Formula; Space group; Case; Functional; Remark; Result; lab value
trigonal KGeIO₆; P312, No. 149; -; hybrid DFT (HSE06); -; calculated minimum direct energy gap 4.84 eV; -
monoclinic calcium selenite; P2₁/c, No. 14; (100) facet; DFT (r2SCAN); -; surface energy σ 0.26 J/m²; -
tetragonal Zr₂CoCuSn₂; P4̄m2, No. 115; -; DFT (PBEsol); -; magnetic moment per atom 0.00 Bohr magnetons per atom; -
hexagonal GaHf₃N₂; P6₃/mmc, No. 194; (101̄0) facet; DFT (PBEsol); -; work function 3.42 eV; -
A15 Cr₃Ge; -; elements: metals; DFT (PBEsol); -; ΔE for the lowest-energy site swap of two unlike atoms 2.53 eV; -
cubic Mg₁₆GeC₇; Fm3̄m, No. 225; start: HSE06; GW (G0W0@HSE06); -; calculated band gap E_g 0.94 eV; -
orthorhombic lutetium vanadate; Cmcm, No. 63; -; a fit to the RPA's screening (on r2SCAN's bands); -; screening parameter μ 1.36 Å⁻¹; -
rhombohedral tricalcium tellurate; R3̄, No. 148; (112̄0) facet; band alignment (HSE06, as a correction to r2SCAN+rVV10); "from the mean of two faces 0.8 eV apart; about 1.5 eV less on a face of like energy"; "minimum band offset relative to CdTe (HSE06) 0.63 eV; hole barrier height Φ_h from CdTe (HSE06, most stable facet) 0.63 eV"; -
LiYGe; P-62m; -; DFT (PBEsol); -; "shear modulus of elasticity 49 GPa; Young's modulus 118 GPa"; -
rhombohedral BaCu₄Ge₂; R3̄m, No. 166; (101̄7) facet; DFT (r2SCAN); -; surface energy σ 0.94 J/m²; -
Sr2Zn2As3; C2/m; -; r2SCAN+rVV10; -; cell volume per atom 23.6 Å^3/atom; volume 23.86 Å³/atom (173 K, diffraction)
Ru3Ge; P4/mmm; -; DFT (r2SCAN); -; heat of formation 0.04 eV/atom; -
tetragonal zirconium(IV) oxide; -; Co at an interstitial site (Coᵢ); r2SCAN, against HSE06's band edges; -; "E_C − E_D 0.80 eV; acceptor energy level E_A measured from the top of the valence band 5.17 eV; ionisation energy of the defect's deepest level with respect to the closer band edge 2.62 eV"; -
Y6GaS4; Cmcm; (023) surface; DFT (PBEsol); -; surface energy σ 1.10 J/m²; -
α-tetraphosphorus tetrasulfide; C2/c, No. 15; -; r2SCAN+rVV10; -; "shear modulus of elasticity 8 GPa; Young's modulus 19 GPa"; -
tetragonal Ba₅O₄; I4/m, No. 87; (101) facet; DFT (r2SCAN); -; work function 2.45 eV; -
monoclinic PbGeS₃; P2₁/c, No. 14; -; r2SCAN+rVV10; -; cell volume per atom 24.9 Å^3/atom; -
monoclinic gallium monotelluride; -; (201̄) facet; r2SCAN+rVV10; -; surface energy σ 0.13 J/m²; -
cubic VSi₂₈C₃; I4̄3m, No. 217; -; B3LYP; -; "crystal density 2.44 g/cm³; E_compound − E_competing phases 287 meV atom⁻¹"; -
orthorhombic dithallium pentasulfide; P2₁2₁2₁, No. 19; -; r2SCAN+rVV10; -; heat of formation -0.20 eV/atom; -
monoclinic Cs₃Eu₄AgMo₈O₃₂; C2, No. 5; -; DFT (r2SCAN); the magnetic order is undecided; magnetic moment per atom 0.50 Bohr magnetons per atom; -
tetragonal CaRh₂Ge₂; I4/mmm, No. 139; (105) facet; DFT (r2SCAN); -; surface energy σ 1.22 J/m²; -
orthorhombic Mg₂HgS₃; Cmc2₁, No. 36; (310) facet; DFT (r2SCAN); -; surface energy σ 0.47 J/m²; -
orthorhombic Ti₃IrN; Cmcm, No. 63; (110) facet; DFT (r2SCAN); -; work function 3.53 eV; -